Computed values

| Compound | Symmetry | Case | Functional | Remark | Result | lab value |
|---|---|---|---|---|---|---|
| ZrB2 | P6/mmm | on the lattice of TaB2 | GGA-PBEsol | - | resistivity at 300 K 3.4 μΩ cm | unstrained ZrB2 (AlB2 type, P6/mmm): resistivity 9.2 μΩ cm (293 K) |
| BInN2 | P-4m2, tetragonal | (001)-plane biaxial strain: -1% | GW (G₀W₀@PBE) | - | calculated band gap 1.49 eV | - |
| B2 ScAg | Pm-3m | - | DFT-LDA | - | calculated band gap 0.00 eV | - |
| Ge2TaTi | R-3m, rhombohedral | - | GGA-PBE | - | volume 17.8 Å³ per atom | - |
| AlB2-type B2Ta | P6/mmm, hexagonal | - | PET-OMat-S (machine-learned potential) | - | volume 9.2 Å³ per atom | volume 8.90 Å³/atom (diffraction) |
| Ga2Y | P6/mmm, hexagonal | - | GGA-PBEsol | - | elastic constant C13 46.21 GPa; elastic constant C33 97.76 GPa; elastic constant C44 63.09 GPa; Poisson's ratio (Hill average) 0.208; longitudinal speed of sound in a polycrystal 5.062 km/s; transverse speed of sound in a polycrystal 3.073 km/s | - |
| S2SeZn3 | I-4m2, tetragonal | - | PBEsol+D3 | - | mean electron effective mass 0.16 electron masses | - |
| KMgP | P4/nmm, tetragonal | - | GGA-PBE | - | mean electron effective mass 0.20 electron masses | - |
| AgAuSn | R3m, rhombohedral | - | r²SCAN | - | density 11.46 g/cm³; mean distance to the nearest neighbour 2.845 Å; lattice constant a 3.288 Å; lattice constant c 19.66 Å; mean distance from the Au site to its 12 nearest neighbours 3.070 Å | - |
| beta-As2Mg3 | P-3m1, trigonal | - | PBE+SOC | - | calculated smallest direct gap 0.946 eV | As2Mg3 (cubic, Ia-3): band gap 2.6 eV |
| TiSiC2 | P-4m2 | - | GGA-PBEsol | without LO-TO splitting | highest zone-center phonon frequency 807 cm⁻¹ | - |
| CNbTi | R3m, rhombohedral | - | r2SCAN+SOC | - | density of states within about 0.2 eV of the Fermi level 0.702 states/eV per atom; mean Fermi velocity 3.473 10⁵ m/s | - |
| AuCu3-type Sn3Y | - | - | SevenNet-l3i5 (machine-learned potential) | - | volume 26.4 Å³ per atom | - |
| PdRh | P4/mmm, tetragonal | - | GGA-PBE | - | calculated band gap 0.00 eV | - |
| NiAgAl | I4mm | on the lattice of NiCuAl | GGA-PBEsol | - | calculated band gap 0.00 eV | - |
| N2NbTi | P-3m1, trigonal | - | GGA-PBEsol | - | bulk modulus 316 GPa | - |
| CCaN2 | R-3m, rhombohedral | (0001)-plane biaxial strain: +1.6% | GGA-PBE | - | mean electron effective mass 0.63 electron masses | - |
| cubic O3Re | - | - | r²SCAN | doubtful | density of states within about 0.2 eV of the Fermi level 0.214 states/eV per atom | - |
| LiNO3 | R-3c, rhombohedral | +2.4% equibiaxial strain in (0001), other strain components zero | GGA-PBEsol | - | mean distance to the nearest neighbour 1.446 Å; shortest distance from O to its first shell of neighbours 1.262 Å; longest distance from O to its first shell of neighbours 1.262 Å | - |
| Hf2Pd | I4/mmm | - | PET-OMat-S (machine-learned potential) | - | formation energy -0.53 eV per atom | - |
| Nb2TaW | F-43m, cubic | - | r²SCAN | - | volume 17.4 Å³ per atom | - |
| ZnO | F-43m | at 9 GPa | GGA-PBEsol | - | lattice constant a 4.469 Å; density 6.055 g/cm³; mean distance to the nearest neighbour 1.935 Å; shortest distance from O to its first shell of neighbours 1.935 Å; longest distance from O to its first shell of neighbours 1.935 Å; change in volume -5.274 % | ZnO (phase not stated) at ambient pressure: density 5606 kg/m³ (hexagonal); ZnO (zinc-blende, F-43m) at ambient pressure: a = 4.47 Å |
| CsLaS2 | R-3m, rhombohedral | - | PET-OMAD-S (machine-learned potential) | - | shear modulus (Hill average) 17.41 GPa; Young's modulus (Hill average) 45.41 GPa; highest zone-centre vibration of the computed cell 221.0 cm⁻¹; Poisson's ratio (Hill average) 0.304; longitudinal speed of sound in a polycrystal 3.734 km/s; transverse speed of sound in a polycrystal 1.981 km/s | - |
| TiSb2 | I4/mcm | +1% biaxial strain in the (001) plane | GGA-PBEsol | - | volume 21.2 Å³ per atom | unstrained TiSb2 (I4/mcm): volume 21.51 Å³/atom (293 K, diffraction) |